With DFT-PBE, we obtain for rock-salt TeYb a V/N of 31 Å^3/atom. Experiment gives TeYb (Fm-3m) a volume of 32.31 Å³/atom (diffraction).

With DFT-r2SCAN, we obtain for BF6FeNa (space group P2/c) a V/N of 15 Å^3/atom.

Calculations on As2Mo4S11 (space group P3) with r²SCAN+rVV10 yield a V/N of 22 Å^3/atom.

Calculations on BeK4Sb2 (space group R-3m) with DFT-r2SCAN yield a V/N of 41 Å^3/atom.